Computed values

| compound | space group | case | functional | remark | result | experiment |
|---|---|---|---|---|---|---|
| Cd5S4Se (11-20) | R3m | 4.2 Å film | DFT-r2SCAN | - | computed band gap 2.45 eV | - |
| InGaSe2 | P-3m1 | - | rev-vdW-DF2 | - | formation enthalpy -0.50 eV per atom | - |
| MgZnO2 | R3m | (11-20) surface, 8.1 Å film | DFT-PBEsol | - | IP 5.54 eV | - |
| SnGe3Te4 | R3m | - | PET-OMAD-S (machine-learned potential) | - | mixing energy relative to GeTe and SnTe in the R3m structure 18.28 meV/atom | - |
| B2 rhodium aluminide (110) | - | 10.6 Å film | MACE-MPA-0 (machine-learned potential) | - | γ_surf 1.85 J m-2 | - |
| Fe2Ni3 | C2/m | - | EAM (force field) | - | lowest ω_opt(Γ) (< 0 if imaginary) 209.0 cm^-1 | - |
| NbSiC2 | P63mc | point defect Bi_Si, 1 in 8 | DFT-PBE | - | average DOS within approximately ±0.4 eV of the Fermi level 0.382 states/eV per atom | - |
| tetragonal BiOI | P4/nmm | sheet, 2 layers | PBE+D3 | - | computed band gap 1.64 eV | bulk BiOI (tetragonal, P4/nmm): band gap 1.7 eV |
| Bi8O8Te3Se | C2/m | - | DFT-PBE | doubtful: it includes the strain energy of another functional's geometry | mixing energy relative to Bi2O2Se and Bi2O2Te in the I4/mmm structure 5.269 meV/atom | - |
| AgCuIn6 | C2/m | - | DFT-r2SCAN | - | average DOS within approximately ±0.2 eV of the Fermi level 0.347 states/eV per atom | - |
| cubic tantalum carbide (110) | - | 12.6 Å film | r2SCAN+rVV10 | doubtful: it includes the strain energy of another functional's geometry | γ_surf 3.74 J m-2 | TaC (phase not stated): mean surface energy 1.29 J/m² (1373 K) |
| B3PAsSb (11-20) | P3m1 | 6.8 Å film | PBE0@PBE | - | electron affinity 4.10 eV | - |
| WPtNi (100) | Imm2 | 5.4 Å film | DFT-PBEsol | - | electron work function 5.00 eV | - |
| CaAgAs | P-62m | - | DFT-r2SCAN | - | formation enthalpy -0.91 eV per atom | - |
| Cd2SSe | R3m | point defect V_S× (site 1 of 2), 32-atom cell, from the pure elements | DFT-PBEsol | - | ΔE_f 2.74 eV | - |
| α-bismuth selenide | - | - | PBE+D3(BJ) | - | cell volume per atom 28.2 Å^3/atom | volume 28.38 Å³/atom (diffraction) |
| Ba4Hf2Zr2S11O | I4/mmm | - | SevenNet-0 (machine-learned potential) | doubtful: the cell and its end members may not have kept one structure | mixing energy relative to Ba2HfZrO6 and Ba2HfZrS6 in the P4/mmm structure -3.282 meV/atom | - |
| GaAlNP | R3m | - | PET-MAD-S 1.6 (machine-learned potential) | - | formation enthalpy -0.51 eV per atom | - |
| InGa3As3Sb (010) | Cm | 4.2 Å film | MACE-MPA-0 (machine-learned potential) | - | γ_surf 0.40 J m-2 | - |
| rock-salt scandium monocarbide (001) | Fm-3m | 9.3 Å film | DFT-r2SCAN | - | γ_surf 1.46 J m-2 | - |
| NiPt | C2/m | - | DFT-PBE | - | average DOS within approximately ±0.4 eV of the Fermi level 1.453 states/eV per atom; spin polarization P close to the Fermi level -42.52 %; largest single-site spin moment (m_max) 0.728 μ_B; Drude plasma energy ħω_p averaged over directions 6.929 eV; mean ρ_0 × λ over crystal directions 4.939 10⁻¹⁶ Ω m² | Ni0.5Pt0.5 (alloy, Fm-3m): ordered moment 0.28 μB (for Ni, magnetic diffuse neutron scattering) |
| ZrNbC2 (11-20) | R-3m | 8.0 Å film | DFT-PBEsol | - | electron work function 3.58 eV | - |
| W3MoSSe7 | P3m1 | point defect V_W× (site 1 of 3), 36-atom cell | PBE+D3(BJ) | doubtful | total magnetization of the cell 0.440 μ_B; largest single-site spin moment (m_max) 0.048 μ_B | - |
| TaVMoO8 | - | sheet | PW91 | doubtful | IP 8.93 eV | - |
| SiGe7 | Pmm2 | neutral Ge interstitial, 32-atom cell, Si-rich | vdW-DF | doubtful: it includes the strain energy of another functional's geometry | ΔE_f 4.48 eV | - |
| magnesium silicon nitride | P3m1 | - | DFT-PBEsol | - | a 3.084 Å; c 5.272 Å; density ρ 3.075 g/cm3; average nearest-neighbor distance ⟨d_NN⟩ 1.783 Å; min. internuclear distance 1.640 Å | MgSiN2 (Pna21): density 3140 kg/m³ (ceramic, 300 K) |
| phenacite-type germanium nitride | - | point defect V_N× (site 2 of 2), 28-atom cell, N-rich | MACE-MPA-0+D3(BJ) (machine-learned potential) | - | ΔE_f 2.19 eV | - |
| InGaAlSb3 | Imm2 | point defect In_Ga×, 30-atom cell, from the pure elements | DFT-PBEsol | - | ΔE_f 0.06 eV | - |
| RhCo (11-20) | R-3m | 4.0 Å film | CHGNet 0.3.0 (machine-learned potential) | - | γ_surf 1.90 J m-2 | - |
| γ-Si3N4 | Fd-3m | Fe substituting for Si (6-fold site), 16.7% Fe | RPBE | - | total magnetization of the cell 2 μ_B; largest single-site spin moment (m_max) 1.787 μ_B | - |
| ilmenite-type magnesium metastannate | R-3 | - | DFT-PBE | doubtful: it includes the strain energy of another functional's geometry | formation enthalpy -1.95 eV per atom | - |
| Cs2PtCl3I3 | R3m | - | SevenNet-l3i5 (machine-learned potential) | without LO-TO splitting | ω_max(Γ) 280 cm^-1 | - |